Simulation summary

We ran LDA on the (100) surface of perovskite NaSbO3 (Pnma) (11.0 Å film) and found that its ionisation energy is 6.21 eV.
When BP (P63/mmc) is calculated with HSE06, the calculated electronic band gap is 0.36 eV. In experiments on BP (F-43m), the band gap is 2.0 eV (298 K).
When a (100)-oriented aluminum thiophosphate surface (I-4) (8.3 Å thick film) is calculated with PBEsol, the specific surface energy is 0.37 J/m^2.
We ran LDA on a (11-20) film of Li (about 8 Å thick, with Y for the outermost Li) and found that its average DOS within approximately ±0.2 eV of the Fermi level is 1.519 states/eV per atom.
We ran r2SCAN on a (11-20)-oriented NiCe2Si3 surface (P-6m2) (8.1 Å thick film) and found that its workfunction is 3.69 eV.
When Zr2Si2SeS (P4mm) is calculated with PET-OMAD-S (machine-learned potential), the bulk modulus K is 118 GPa.
We ran PBEsol on Li2H2SO5 (P21) and found that its crystallographic density Dx is 2.062 g/cm3, its ⟨dNN⟩ is 1.430 Å, its unit-cell parameter a is 5.490 Å, its lattice constant b is 4.793 Å, its c-axis length is 8.179 Å and its lattice angle β of the conventional cell is 106.7 °. As measured, it has a density of 2.06 g/cm³ (given as specific gravity) and a = 5.455, b = 4.869, c = 8.176 Å (diffraction, on the paper's own axes).
When a neutral vacant F site (Va_{F}) in matlockite-type BaFCl (P4/nmm) (24-site supercell) is calculated with mBJ, the net magnetic moment of the simulation cell (spin only) is 1 μB and the maximum spin magnetic moment on a single atom is 0.002 μB.
When Al2GeSiO7 (Cm) is calculated with MACE-MPA-0 (machine-learned potential), the E_form is -2.71 eV/atom.
When P substituting for S (P_{S}) (next to 6 Mo) in MoTiCS (P-6m2) (x_P = 12.5%) is calculated with PBE, the average DOS within approximately ±0.4 eV of the Fermi level is 0.487 states/eV per atom.
We ran HSE06 on MgCoO2 (Pc) and found that its maximum spin magnetic moment on a single atom is 2.433 μB.
When Sn3Se2S4 (P-1) is calculated with r2SCAN+D3(BJ)-ATM, the harmonic mean of the directional hole effective masses is 0.720 m_0.